{"formula": "orthorhombic SO2Cl2", "sg": "Fdd2", "xc": "ωB97X", "theoretical band gap [eV]": 11.19}
{"formula": "naphthalene (C10H8)", "case": "at 0.5 gigapascals", "xc": "DD-RSH-CAM", "theoretical band gap [eV]": 5.28, "observed": "C10H8 (P21/c) at ambient pressure: band gap 5.0 eV (lower end of the quoted range of measured gaps)"}
{"formula": "hexagonal Co2Al5", "sg": "P6_3/mmc", "case": "biaxially strained by +1.6% in the (11-20) plane, cell otherwise fixed", "xc": "DFT-PBEsol", "theoretical band gap [eV]": 0.00}
{"formula": "ZrHf4Co", "sg": "P4/mmm", "xc": "DFT (LDA)", "theoretical band gap [eV]": 0.00}